CoNi in P4/nmm by PBEsol+SOC → net magnetization 1.12 μ_B/atom [expt.: Co0.5Ni0.5 (alloy, fcc, Fm-3m): saturation moment per atom = 1.173 μB (298 K)]
orthorhombic lanthanum manganese oxide by hybrid DFT (HSE06) → net magnetization 0.80 μ_B/atom
double perovskite barium iron molybdenum oxide in Fm3̄m, no. 225 by rSCAN → net magnetization 0.40 μ_B/atom [expt.: saturation moment per atom = 0.372 μB (polycrystal, 10 K, SQUID magnetometry)]
orthorhombic Co₂Pd₆Ni in Fmmm, no. 69, under biaxial strain of +1.5% in the (001) plane, other dimensions fixed by DFT (r2SCAN) → net magnetization 0.77 μ_B/atom